{"compound": "fluorite-type Sn2Pt", "method": "SCAN", "density of electronic states g(E) within roughly 0.2 eV on either side of the Fermi level [states/eV per atom]": 0.291, "⟨v_F⟩ [10⁵ m/s]": 9.233}
{"compound": "ordered Zr0.75Ti0.25O2", "space_group": "C222", "method": "PET-OMAD-S (machine-learned potential)", "bulk modulus B_0 [GPa]": 180}
{"compound": "LiScS2", "space_group": "R-3m", "system": "+1.5% uniaxial strain along [1-100]", "method": "PET-MAD-S 1.6 (machine-learned potential)", "elastic strain energy [meV atom⁻¹]": 1.519, "uniaxial stress (tension positive) [GPa]": 1.803}
{"compound": "half-Heusler CoTiSb", "method": "AM05", "remark": "doubtful: the differences between the cells may be largely numerical noise or rounding; without LO-TO splitting", "maximum zone-center phonon frequency (no LO-TO splitting) [cm⁻¹]": 262, "measured": "highest zone-centre phonon = 264 cm⁻¹ (half-Heusler, 300 K, Raman spectroscopy)"}
{"compound": "CsCl-type FeTi", "system": "on the lattice of TiRe", "method": "DFT-PBEsol", "density of electronic states g(E) within roughly 0.2 eV on either side of the Fermi level [states/eV per atom]": 0.401, "⟨v_F⟩ [10⁵ m/s]": 2.876, "isotropic shear modulus μ (Hill approximation) [GPa]": 63.57, "Hill-averaged Young's modulus [GPa]": 156.1, "C11 [GPa]": 238.6, "C12 [GPa]": 24.07, "measured": "unstrained FeTi (B2 (CsCl type), Pm-3m): C11 = 310 GPa (ultrasonic resonance and velocity), C12 = 86 GPa (ultrasonic resonance and velocity)"}
{"compound": "AlB2-type NbB2", "space_group": "P6/mmm", "system": "+1% biaxial strain in the (11-20) plane", "method": "CHGNet 0.3.0 (machine-learned potential)", "lowest optical-branch frequency at the BZ center (negative for an imaginary mode) [cm⁻¹]": 68.11}
{"compound": "CO2", "space_group": "I-42d", "method": "PBE0@PBE", "calculated band-gap energy [eV]": 10.79}
{"compound": "Al5RhMo2", "space_group": "P4/mmm", "method": "PET-OMat-S (machine-learned potential)", "lowest optical-branch frequency at the BZ center (negative for an imaginary mode) [cm⁻¹]": 86.98}